α-silver gallium oxide / r²SCAN (remark: without LO-TO splitting) / top zone-centre optical mode 668 1/cm [observed: highest zone-centre phonon 674 cm⁻¹ (3-layer polytype, powder, Raman)]